## Al2As5Ga2In (space group Imm2)
PBEsol results
hole effective mass mh* harmonically averaged over directions: 0.131 m0
polycrystalline shear modulus in the Voigt-Reuss-Hill approximation: 37.58 GPa
polycrystalline Young's modulus (Hill): 95.04 GPa
VRH Poisson's ratio: 0.264
Vickers hardness (empirical model): 5.675 GPa

## GaNb2PbSb2 (space group P-4m2)
r2SCAN results
mean density of states in a window of roughly ±0.2 eV centred on EF: 0.374 states/eV per atom

## NiO (space group R-3m), under uniaxial strain of -3% in the [1-100] direction
mBEEF results
mean atomic volume: 9.0 Å3/atom
measured: unstrained NiO (Fm-3m): volume 9.11 Å³/atom (diffraction)

## Cd2GaLiTe4 (space group I-42m)
DD-RSH-CAM results
calculated Eg (direct): 2.325 eV

## Mg2O4V (space group C2/m)
r²SCAN+D3(BJ) results
enthalpy of formation: -2.75 eV per atom

## Br6Cs2GePb (space group R-3), P = 3 GPa
DD-PBE0 results
calculated energy band gap: 1.64 eV

## weberite-type La3O7Ta, under uniaxial strain of +0.5% in the [100] direction
PBEsol results
remark: without LO-TO splitting
highest optical phonon frequency at Γ: 842 cm-1

## Hf2N3Y (space group P-3m1), under uniaxial strain of +2% in the [0001] direction
HSE06 results
mean atomic volume: 12.5 Å3/atom

## ZrNi2Si2 (space group I4/mmm), at 10 GPa
SevenNet-0 (machine-learned potential) results
mean atomic volume: 13.1 Å3/atom
measured: ZrNi2Si2 (I4/mmm) at ambient pressure: volume 13.61 Å³/atom (diffraction)

## O2Si (space group P6322)
r²SCAN+D4 results
frequency of the lowest Γ-point optical mode (negative values denote imaginary frequencies): -30.38 cm-1
zero-frequency electronic refractive index (directional average): 1.448
ne − no: 0.004
measured: O2Si (amorphous, fused quartz): refractive index 1.46 (visible); O2Si (quartz (amethyst), P3121): size of the birefringence 0.009 (single crystal)

## MgGeN2 (space group I-42d)
PBEsol results
mean atomic volume: 11.8 Å3/atom

## F2IK (space group P63/mmc), +3% (10-10) biaxial strain
LDA results
calculated energy band gap: 1.42 eV